Calculated properties

crystal, space group, system, method, remark, result, experimental value
AuCu3-type YSn3, "Pm-3m, No. 221", -, DFT (r2SCAN), -, mean Fermi velocity 7.651 10⁵ m/s; shear modulus (Hill average) 19.46 GPa; Young's modulus (Hill average) 52.99 GPa; elastic constant C11 77.96 GPa; elastic constant C12 56.82 GPa; elastic constant C44 29.25 GPa, -
trigonal Cu2Al3, "P-3m1, No. 164", -, PET-OMat-S (machine-learned potential), without LO-TO splitting, top optical phonon 344 cm⁻¹, -
orthorhombic cobalt monoboride, "Pnma, No. 62", -, DFT-PBEsol, -, lattice constant a 5.095 Å; lattice constant b 3.054 Å; lattice constant c 3.891 Å; density 7.651 g/cm³; mean distance to the nearest neighbour 1.956 Å; shortest distance from B to its first shell of neighbours 1.845 Å, "a = 5.243, b = 3.037, c = 3.948 Å (diffraction, on the paper's own axes), density 7.25 g/cm³ (291 K)"
trigonal lanthanum aluminium oxide, "P3m1, No. 156", -, MACE-MPA-0 (machine-learned potential), -, volume 13.8 Å³ per atom, LaAlO3 (Pm-3m): volume 11.11 Å³/atom (diffraction)
rhombohedral ordered In0.2Ga0.8N, "R3m, No. 160", +3% equibiaxial strain in (0001), DFT (LDA), -, strain normal to the (0001) plane -1.406 %, -
Ga3Al3As5Sb, P3m1, -, GFN1-xTB (tight binding), -, volume 23.5 Å³ per atom, -
gallium monosulfide, -, "2D sheet, +1.6% in-plane uniaxial strain perpendicular to the shortest lattice vector, other dimensions fixed", PET-OMat-S (machine-learned potential), -, lowest optical phonon at the zone centre (negative if imaginary) 68.98 cm⁻¹, -
NaScPd6O8, Pm-3, -, DFT-PBE, doubtful, shear modulus (Hill average) 47.81 GPa; Young's modulus (Hill average) 130.6 GPa; elastic constant C11 263.4 GPa; elastic constant C12 111.4 GPa; elastic constant C44 34.73 GPa; Poisson's ratio (Hill average) 0.366, -
VSe2, -, "sheet, +3% uniaxial strain along a shortest lattice vector, other dimensions held", DFT-PBEsol, -, work function 5.11 eV, -
trigonal Zn6SSe4Te, "P3m1, No. 156", -, DFT-PBE, -, hole mass (harmonic mean over directions) 0.265 m_e; shear modulus (Hill average) 26.23 GPa; Young's modulus (Hill average) 67.88 GPa; elastic constant C11 91.58 GPa; elastic constant C12 39.93 GPa, -
trigonal HfTaNb2N4, "P3m1, No. 156", "ordering with P3m1 symmetry, 10% of pairs unlike", DFT (r2SCAN), -, energy of formation -1.41 eV per atom, -
rhombohedral ordered TiS1.75Se0.25, "R3m, No. 160", -, RPBE, doubtful: it includes the strain energy of another functional's geometry, energy of formation -1.11 eV per atom, -
TaNb4N5, P-6m2, +1% uniaxial strain along [11-20], DFT (r2SCAN), -, lattice constant a 2.950 Å; lattice constant c 14.38 Å; density 9.475 g/cm³; mean distance to the nearest neighbour 2.224 Å; shortest distance from Ta to its first shell of neighbours 2.220 Å; longest distance from Ta to its first shell of neighbours 2.232 Å, -
Ni3Cu3Al2, P-4m2, -0.5% biaxial strain in the (110) plane, DFT-PBEsol, -, computed band gap 0.00 eV, -
orthorhombic ZrTi2N3, "Immm, No. 71", +0.5% equibiaxial strain in (001), DFT (r2SCAN), -, longest distance from Zr to its first shell of neighbours 2.238 Å; strain normal to the (001) plane -0.320 %, -
CaH2O2, -, "2D sheet, +1.5% equibiaxial in-plane strain", DFT (LDA), -, ionization potential 5.19 eV, -